compound  space group  system  theory  result  lab value
trigonal Si2O3ClF  P3  -  vdW-DF-cx  calculated excess of a free layer's least direct gap over its band gap 0.00 eV; depth of a free layer's highest filled level below the vacuum's 8.58 eV; step in the vacuum level across a free layer 0.56 eV; calculated excess of a free layer's band gap over the crystal's 0.30 eV; net moment of a free layer 0 μB per nm²  -
trigonal nickel palladium telluride (Ni3PdTe4)  P-3m1  -  r²SCAN  energy of formation -0.2 eV per atom  -
PbBr3  Pm-3m  -  r2SCAN+rVV10  energy of formation -0.5 eV per atom  -
orthorhombic rubidium thallium nickel sulfide (RbTlNi3S4)  Fmm2  -  r2SCAN+rVV10  net moment 0.0 μB per atom  -
triclinic NaLiS2O7  P1  -  r²SCAN  energy of formation -1.7 eV per atom  -
CaLuCuTe3  R3m  -  HSE06  calculated band gap 1.2 eV  -
hexagonal Lu3CuAu2In3 intermetallic  P-62m  -  r²SCAN  net moment 0.0 μB per atom  -
Mn2CoSi  Pnma  -  r2SCAN+rVV10  net moment 0.0 μB per atom  -
tetragonal NaCu2SiO4  I-42m  -  r²SCAN  largest atomic moment 0.37 μB; magnetisation 0.14 T; size of the spin polarisation at Fermi level 100 %; lead of parallel spins over the best other order 8 meV per magnetic atom  -
orthorhombic ScMg4Au3 intermetallic  Pbam  -  r²SCAN  volume 19 Å³ per atom  -
monoclinic KCaPS4  P2_1  -  GGA-PBE  energy of formation -1.2 eV per atom  -
monoclinic lanthanum nickel manganese oxide (La2NiMnO6)  P2_1/c  -  r2SCAN+U  energy of formation -2.8 eV per atom  -
Re2NiRu  Cmcm  -  r²SCAN  density 16.66 g/cm³; energy above competing phases 18 meV/atom; cohesive energy 6.59 eV/atom; states at Fermi level 0.63 per eV per atom  -
TlSe-type TlInS2  -  -  DD-r2SCANH with spin-orbit coupling  calculated band gap 1.6 eV  TlInS2 (layered, C2/c): band gap = 2.28 eV (fundamental absorption edge)
orthorhombic iron hafnium iodide (FeHf4I4)  Ibam  -  r2SCAN+rVV10  volume 30 Å³ per atom  -
rhombohedral Ce2RuIr3 intermetallic  R-3m  spin-unpolarized  r²SCAN  density 14.68 g/cm³; cohesive energy 6.62 eV/atom; states at Fermi level 1.90 per eV per atom  -
double perovskite LiBa2OsO6  -  -  r²SCAN  density 7.10 g/cm³; cohesive energy 5.34 eV/atom; states at Fermi level 0.37 per eV per atom  -
CrVO4-type InPO4  -  -  GGA-PBE  shear modulus 50 GPa; Young's modulus 127 GPa  -
rhombohedral magnesium niobium boride (Mg3NbB6)  R3m  -  r²SCAN  volume 11 Å³ per atom  -
AgBi2O2Br3  I4/mmm  -  r2SCAN+rVV10  volume 22 Å³ per atom  -
monoclinic lithium iron molybdenum oxide (Li3Fe4MoO8)  C2/m  -  r2SCAN+U  energy of formation -1.8 eV per atom  -
triclinic C3HS2Cl3  P-1  -  r2SCAN+D4  volume 19 Å³ per atom  -
NiAs-type CrTe  -  -  r²SCAN  shear modulus 20 GPa; Young's modulus 55 GPa  -
LaCuSe2  P21/c  -  r²SCAN  energy of formation -1.5 eV per atom  -